{"formula": "Cs3NaCoH6", "sg": "R-3m", "xc": "r2SCAN meta-GGA", "magnetization M [μ_B/atom]": 0.00}
{"formula": "KPdRhF6", "sg": "Pmmm", "xc": "r2SCAN meta-GGA", "magnetization M [μ_B/atom]": 0.00}
{"formula": "Re2BeSi3", "sg": "P3_112", "xc": "r2SCAN meta-GGA", "magnetization M [μ_B/atom]": 0.00}
{"formula": "LiCl·6H2O", "sg": "P-4", "xc": "r²SCAN+D3", "magnetization M [μ_B/atom]": 0.00}
{"formula": "MnFe7N", "sg": "I-4m2", "xc": "r2SCAN meta-GGA", "magnetization M [μ_B/atom]": 2.45}
{"formula": "ZnSb2O6", "sg": "P-31m", "xc": "HSE06 hybrid DFT", "magnetization M [μ_B/atom]": 0.00}
{"formula": "LiZn4P3", "sg": "I-4m2", "xc": "r²SCAN+rVV10", "magnetization M [μ_B/atom]": 0.00}
{"formula": "Sc2S3", "sg": "Pbcn", "xc": "r²SCAN+rVV10", "magnetization M [μ_B/atom]": 0.00}
{"formula": "LiHfCo2H6", "sg": "Fm-3m", "xc": "r2SCAN meta-GGA", "magnetization M [μ_B/atom]": 0.00}
{"formula": "CoBeSi", "sg": "I4mm", "xc": "r2SCAN meta-GGA", "magnetization M [μ_B/atom]": 0.00}
{"formula": "A15 Nb3Pb", "sg": "Pm-3n", "xc": "r2SCAN meta-GGA", "magnetization M [μ_B/atom]": 0.08}
{"formula": "KMn(SO4)2", "sg": "C2/m", "xc": "r²SCAN+U", "magnetization M [μ_B/atom]": 0.00}
{"formula": "Ba2PrMoO6", "sg": "C2/m", "xc": "r²SCAN+U", "remark": "4f moments left out", "magnetization M [μ_B/atom]": 0.00}
{"formula": "Rb2K2Au9", "sg": "R-3m", "xc": "r2SCAN meta-GGA", "magnetization M [μ_B/atom]": 0.00}
{"formula": "CrFe", "sg": "P4/mmm", "xc": "DFT (PBE)", "magnetization M [μ_B/atom]": 0.35, "observed": "Fe0.5Cr0.5 (alloy, Im-3m): saturation moment per atom 0.93 μB (saturation magnetisation at 0 K)"}
{"formula": "V3B4", "sg": "Immm", "xc": "DFT (PBE)", "magnetization M [μ_B/atom]": 0.00}
{"formula": "Fe2OCl4", "sg": "P-1", "xc": "r²SCAN+U+rVV10", "magnetization M [μ_B/atom]": 0.00}
{"formula": "Fe2GeS4", "sg": "P-42m", "xc": "r2SCAN meta-GGA", "magnetization M [μ_B/atom]": 0.00}
{"formula": "FeMo2O7", "sg": "P-1", "xc": "r²SCAN+U", "magnetization M [μ_B/atom]": 0.00}
{"formula": "MnFe2TcO6", "sg": "P-1", "xc": "r²SCAN+U", "magnetization M [μ_B/atom]": 0.20}
{"formula": "Li2Zr6Ru3Cl6", "sg": "R-3", "xc": "r²SCAN+rVV10", "magnetization M [μ_B/atom]": 0.00}
{"formula": "KCu3Te3", "sg": "Immm", "xc": "r²SCAN+rVV10", "magnetization M [μ_B/atom]": 0.00}
{"formula": "NaCa2ScS4", "sg": "Cmmm", "xc": "r²SCAN+rVV10", "magnetization M [μ_B/atom]": 0.00}
{"formula": "Cs2CuTaS4", "sg": "Fddd", "xc": "HSEsol", "magnetization M [μ_B/atom]": 0.00}
{"formula": "Nb3Zn4Al3", "sg": "Cmmm", "xc": "r2SCAN meta-GGA", "magnetization M [μ_B/atom]": 0.00}
{"formula": "Li2BeF4", "sg": "Cm", "xc": "r2SCAN meta-GGA", "magnetization M [μ_B/atom]": 0.00}
{"formula": "Mn2Mo2O7F2", "sg": "Imm2", "xc": "r²SCAN+U+rVV10", "magnetization M [μ_B/atom]": 0.00}
{"formula": "Mg3ZnSe4", "sg": "P-43m", "xc": "HSEsol", "magnetization M [μ_B/atom]": 0.00}
{"formula": "CsAgNiF6", "sg": "Imma", "xc": "r²SCAN+U", "magnetization M [μ_B/atom]": 0.00}
{"formula": "LiCr5S8", "sg": "C2/m", "xc": "r2SCAN meta-GGA", "magnetization M [μ_B/atom]": 0.00}
{"formula": "NHCl", "sg": "P2", "xc": "r²SCAN+rVV10", "magnetization M [μ_B/atom]": 0.00}
{"formula": "VPS4", "sg": "C2/m", "xc": "r²SCAN+rVV10", "magnetization M [μ_B/atom]": 0.00}